Compound	Space group	System	Theory	Remark	Volume [Å³ per atom]	experiment
Pb2ZrSnO6	P4/mmm	-	SevenNet-0 (machine-learned potential)	-	14.4	-
tetragonal AlSc2N3	#119	-	MACE-MPA-0 (machine-learned potential)	doubtful: it relaxed to a cell whose proportions differ from the given one's by over 8%	13.1	-
monoclinic Ga4Y3N7	#12	-	r2SCAN meta-GGA	-	12.1	-
rhombohedral Zn5Mg2O7	#160	-	r2SCAN meta-GGA	-	11.9	-
alpha-Rh2O3	-	-0.75% (10-10) biaxial strain	MACE-MPA-0+D3(BJ) (machine-learned potential)	-	10.7	-
CdI2-type PdTe2	-	at a pressure of 3 GPa	DFT (PBEsol)	-	23.0	PdTe2 (P-3m1) at ambient pressure: volume 23.90 Å³/atom (113 K, diffraction)
orthorhombic Ga2In2SeTe3	#42	-	PET-OMAD-S+D3(BJ) (machine-learned potential)	-	25.6	-
cubic NbSrO3	-	-2.25% (110) biaxial strain	DFT (PBEsol)	-	12.7	unstrained NbSrO3 (Pnma): volume 13.07 Å³/atom (diffraction)